We ran anisotropic Eliashberg theory in r2SCAN on Ga5Sr [P6/mmm, No. 191] and found that its superconducting temperature by anisotropic Eliashberg theory in r2SCAN is 8.8 K. We ran r2SCAN+rVV10 on chalcopyrite magnesium silicon arsenide and found that its lattice thermal conductivity in its best direction at 300 K by the Boltzmann equation in r2SCAN is 19.78 W/(m K). We ran r2SCAN on the (130) surface of tantalum monoboride (TaB) [Cmcm, No. 63] and found that its surface energy is 3.68 J/m². When Ta5As4 [I4/m, No. 87] is calculated with r2SCAN+rVV10, the energy of formation is -0.61 eV per atom. We ran r2SCAN+rVV10 on Bi6Al2Ca5 [Pbam, No. 55] and found that its resistivity times mean free path is 74.4 10⁻¹⁶ Ω m², its resistivity times mean free path, along the best axis is 54.9 10⁻¹⁶ Ω m², its resistivity times mean free path, along the worst axis is 211.4 10⁻¹⁶ Ω m² and its spin polarisation of the current, negative for the minority spin is 0.00 %. Measurements on Sr2GeSe4 (Ama2) find a band gap of 2.0 eV (optical). We ran HSE06 on gamma-Sr2GeSe4 and found that its calculated least direct gap is 2.70 eV. We ran r2SCAN+rVV10 on the (10-2) surface of Rb2Sb4S7 [P21/c] and found that its surface energy is 0.25 J/m². When a GaGeO3(100) slab [C2/c, No. 15] is calculated with r2SCAN, the surface energy is 0.30 J/m². We ran r2SCAN on Cr2Sc4O9 [P-3c1, No. 165] and found that its volume is 11.0 Å³ per atom. We ran BSE on r2SCAN on cesium metavanadate (CsVO3) [Pbcm, No. 57] (element: O, site: O3) and found that its depth of the O K edge's first peak under the conduction band by the Bethe-Salpeter equation is 3.1 eV and its linear dichroism of the O K edge is 5.48 Mb. We ran r2SCAN+U on CrLi4SbO6 [C2, No. 5] and found that its density is 4.50 g/cm³ and its energy above competing phases is -14 meV/atom. We ran r2SCAN on Fe2Ba3O6 [I4/mmm, No. 139] and found that its energy of formation is -2.44 eV per atom.